First-principles data

Calculations on ZrRb2F6 (Fm-3m, No. 225) with PET-MAD-S 1.6 (machine-learned potential) yield a volume per atom of 18.9 Å³ per atom. When ZrRb2F6 (P-3m1) is measured, the volume is 17.60 Å³/atom (diffraction).
Calculations on Sc2CdO4 (Fd-3m, No. 227) with r2SCAN yield a volume per atom of 13.0 Å³ per atom.
Calculations on SnSi7 (P-4m2, No. 115) with rVV10 yield a volume per atom of 22.4 Å³ per atom.
With MACE-MPA-0 (machine-learned potential), we obtain for NiRuCaSi2 (I-4m2, No. 119) a volume per atom of 16.3 Å³ per atom.
With PET-MAD-S 1.6 (machine-learned potential), we obtain for Ti2CSi MAX phase a volume per atom of 12.9 Å³ per atom.
With PBEsol, we obtain for AlGa3In2P6 (Pmm2, No. 25) a volume per atom of 21.8 Å³ per atom.
Calculations on Sn2Pb2Se2TeS (Pmm2, No. 25) with PBEsol yield a volume per atom of 27.9 Å³ per atom.
Calculations on ZrTi2HfO8 (Imm2, No. 44) with HSE06 yield a volume per atom of 11.4 Å³ per atom.